First-principles data

compound, space group, case, method, remark, result, measured
CrNi3, P4/mmm, "Co_{Ni} (next to 12 Ni), 1 in every 27 substituted", DFT-r2SCAN, doubtful: the cell isn't fully relaxed, N(E) within ~0.4 eV of EF 1.063 states/eV per atom; DOS spin polarization near EF -36.54 %; total magnetization of the cell 17.92 μB; maximum site-projected spin moment 2.574 μB, -
Ti2PtS4Se2, Cm, -, rev-vdW-DF2, doubtful: the gap is so narrow that the bands may be inverted, electron effective mass m* 1.03 m_0, -
CaCdPb, P-62m, "(10-10) surface, 13.3 Å thin film", DFT-r2SCAN, -, N(E) within ~0.2 eV of EF 0.318 states/eV per atom, -
HgZn3Te4, Pm, "neutral Zn vacancy (site 2 of 3), 32-atom cell, from the pure elements", DFT-HSE06, doubtful: it includes the strain energy of another functional's geometry, defect formation energy 3.09 eV, -
Fe5Co2Pd2Ni, P4/mmm, "Mn_{Fe} (next to 4 Co, 4 Fe and 4 Pd), 10% Mn doping", DFT-r2SCAN, -, "cell length a 2.740 angstrom; lattice parameter c 16.59 angstrom; doped-site bond distance d_avg, averaged over the 12 nearest neighbours 2.635 angstrom; change in average atomic volume 0.817 %", -
NiNbO4, C2/m, "(001) surface, 12.2 Å film", r²SCAN+rVV10, -, magnetic moment per atom 0.17 μB/atom, -
MnFe5Ni, R3m, -, DFT-PBEsol, doubtful, N(E) within ~0.4 eV of EF 1.486 states/eV per atom; DOS spin polarization near EF 0.99 %; maximum site-projected spin moment 1.564 μB, -
PdNb2Se5S, Cm, -, HSE06+D3(BJ), doubtful: it includes the strain energy of another functional's geometry, mixing enthalpy with respect to C2/m PdNb2S6 and C2/m PdNb2Se6 0.878 meV/atom, -
ZnInPS, R3m, "(11-20) surface, 4.0 Å thin film", DFT-HSE06, -, E_vac − E_VBM 6.26 eV, -
VCo6Ge6, P6/mmm, "(10-11) surface, 11.2 Å thin film", DFT-PBEsol, -, calculated energy band gap 0.00 eV, -
Ru3Co4Ge2Si2, P3m1, "Pt_{Ru} (7-fold site), 1 in every 9 substituted", DFT-PBEsol, doubtful, total magnetization of the cell 3.901 μB, -
bcc Ag, -, -, PET-OMat-S (machine-learned potential), -, volume 17.9 Å³ per atom, Ag (Fm-3m): volume = 16.87 Å³/atom (diffraction)
Rb2Na2Pb4SbAs3, Cm, -, DFT-r2SCAN, -, formation energy from the elements -0.41 eV/atom, -
MgCd3Hg3S7, P1, "Sb_{Hg} (site 1 of 3), 1 in every 6 substituted", DFT-PBEsol, -, substitution energy E_sub 1.42 eV, -
V3CrRh20, Fmm2, -, GAM, -, calculated energy band gap 0.00 eV, -
Cu3Ge, Pm-3m, "(311) surface, 6.6 Å thin film", DFT (LDA), -, N(E) within ~0.2 eV of EF 0.348 states/eV per atom, -